Computed values

When RhMn (Pm-3m) is measured, the volume is 14.10 Å³/atom (diffraction). PET-OMat-S (machine-learned potential) gives RhMn (space group Pm-3m) a mean atomic volume of 14 Å³/atom.
DFT-PBEsol predicts that Al2Ga5InAs8 (space group Pm) has a mean atomic volume of 23 Å³/atom.